Formula & Symmetry & Case & Functional & Remark & Result & lab value \\
\hline
Ni$_{5}$Pt$_{4}$Fe$_{3}$ & #38 & - & EAM (force field) & - & lowest optical phonon at the zone centre (negative if imaginary) 47.71 cm⁻¹ & - \\
La2BiFeO6 & P-6m2 & - & MACE-MPA-0 (machine-learned potential) & - & lowest optical phonon at the zone centre (negative if imaginary) 38.73 cm⁻¹ & - \\
auricupride (Cu$_{3}$Au) & - & - & PW91 & - & lowest optical phonon at the zone centre (negative if imaginary) 127.7 cm⁻¹ & - \\
TiO2 & P3221 & +0.8% biaxial strain in the (0001) plane & PBEsol & - & lowest optical phonon at the zone centre (negative if imaginary) 26.94 cm⁻¹ & - \\
Cd$_{6}$S$_{3}$Te$_{2}$Se & #157 & - & PET-OMAD-S (machine-learned potential) & - & lowest optical phonon at the zone centre (negative if imaginary) 30.03 cm⁻¹ & - \\
Ga3PSb2 & Imm2 & - & MACE-MPA-0 (machine-learned potential) & - & lowest optical phonon at the zone centre (negative if imaginary) 60.04 cm⁻¹ & - \\
Zr$_{3}$HfN$_{4}$ & #187 & - & PET-OMat-S (machine-learned potential) & - & lowest optical phonon at the zone centre (negative if imaginary) 53.08 cm⁻¹ & - \\
wurtzite LiCl & - & - & optB88-vdW & - & lowest optical phonon at the zone centre (negative if imaginary) 70.79 cm⁻¹ & - \\
TaBiPb$_{2}$O$_{6}$ & #25 & - & rVV10 & - & lowest optical phonon at the zone centre (negative if imaginary) -127.6 cm⁻¹ & - \\
PbLi$_{8}$O$_{6}$ & #148 & +6.75% shear deformation between [1$\bar{1}$00] and [0001] & PBEsol & - & lowest optical phonon at the zone centre (negative if imaginary) 164.4 cm⁻¹; mean electronic relative permittivity 3.704; long-wavelength refractive index (mean over directions) 1.925 & - \\
RbBe2BO3F2 & R32 & on the lattice of CsBe2BO3F2 & PBE & - & lowest optical phonon at the zone centre (negative if imaginary) 56.95 cm⁻¹; mean electronic relative permittivity 2.116; long-wavelength refractive index (mean over directions) 1.455; birefringence (extraordinary less ordinary index) -0.078 & unstrained RbBe2BO3F2 (R32): size of the birefringence = 0.078 (at 400 nm) \\
Ag$_{2}$La & #191 & - & PBEsol & - & lowest optical phonon at the zone centre (negative if imaginary) 75.41 cm⁻¹ & - \\
AlTa & #123 & - & r2SCAN & - & lowest optical phonon at the zone centre (negative if imaginary) 225.5 cm⁻¹ & - \\
Nb2WMo & P2/m & - & LDA & - & lowest optical phonon at the zone centre (negative if imaginary) 153.2 cm⁻¹ & - \\
rutile SnO$_{2}$ & #136 & uniaxially strained by +3% along [001] & PBEsol & - & lowest optical phonon at the zone centre (negative if imaginary) 111.0 cm⁻¹ & - \\
CsCl-type AlRu & - & uniaxially strained by -1.2% along [110] & PBEsol & - & lowest optical phonon at the zone centre (negative if imaginary) 315.1 cm⁻¹ & - \\
GaP & P63mc & on the lattice of GaAs & MACE-MPA-0 (machine-learned potential) & - & lowest optical phonon at the zone centre (negative if imaginary) 82.41 cm⁻¹ & - \\
zinc blende CdTe & - & uniaxially strained by +1.6% along [001], zero transverse strain & r2SCAN & - & lowest optical phonon at the zone centre (negative if imaginary) 131.8 cm⁻¹ & - \\
Zn$_{2}$MgTe$_{3}$ & #156 & - & PBEsol & - & lowest optical phonon at the zone centre (negative if imaginary) 34.57 cm⁻¹; mean electronic relative permittivity 7.928; long-wavelength refractive index (mean over directions) 2.816 & - \\
PtPdSi & #189 & - & PBE & - & lowest optical phonon at the zone centre (negative if imaginary) 49.77 cm⁻¹ & - \\
YSc3Ga2N6 & P3m1 & - & MACE-MPA-0 (machine-learned potential) & - & lowest optical phonon at the zone centre (negative if imaginary) -142.8 cm⁻¹ & - \\
LiNa$_{3}$I$_{4}$ & #215 & - & vdW-DF & - & lowest optical phonon at the zone centre (negative if imaginary) 40.31 cm⁻¹ & - \\
InGaPSb & Pmm2 & +2% biaxial strain in the (001) plane & CHGNet 0.3.0 (machine-learned potential) & doubtful: it relaxed to a cell whose proportions differ from the given one's by over 8% & lowest optical phonon at the zone centre (negative if imaginary) 43.59 cm⁻¹ & - \\
AlAg & #187 & under biaxial strain of +0.8% in the (0001) plane & PBE & - & lowest optical phonon at the zone centre (negative if imaginary) 124.7 cm⁻¹ & - \\
Cu$_{2}$LiNaSe$_{2}$ & #99 & uniaxially strained by +1.5% along [001] & PBEsol & - & lowest optical phonon at the zone centre (negative if imaginary) 66.25 cm⁻¹ & - \\
InGaNSb & Pmm2 & - & MACE-MPA-0 (machine-learned potential) & doubtful: it relaxed to a cell whose proportions differ from the given one's by over 8% & lowest optical phonon at the zone centre (negative if imaginary) 68.74 cm⁻¹ & - \\
InNdBa$_{2}$ & #225 & - & MACE-MPA-0 (machine-learned potential) & - & lowest optical phonon at the zone centre (negative if imaginary) 32.09 cm⁻¹ & - \\
Sn$_{2}$CSi & #11 & - & MACE-MPA-0 (machine-learned potential) & - & lowest optical phonon at the zone centre (negative if imaginary) 51.84 cm⁻¹ & - \\
PtTe$_{2}$ & #164 & uniaxially strained by +1% along [0001] & r²SCAN+D3(BJ) & - & lowest optical phonon at the zone centre (negative if imaginary) 106.6 cm⁻¹ & - \\
3C-SiC & - & ε$_{biax}$ = +1.5% in the (001) plane, all other strains zero & PBEsol+D3 & - & lowest optical phonon at the zone centre (negative if imaginary) 785.5 cm⁻¹ & - \\
In$_{5}$NP$_{3}$As & #8 & - & GFN1-xTB (tight binding) & - & lowest optical phonon at the zone centre (negative if imaginary) 28.62 cm⁻¹ & - \\
AlGa$_{2}$P$_{2}$As & #156 & - & GFN1-xTB (tight binding) & - & lowest optical phonon at the zone centre (negative if imaginary) 54.47 cm⁻¹ & - \\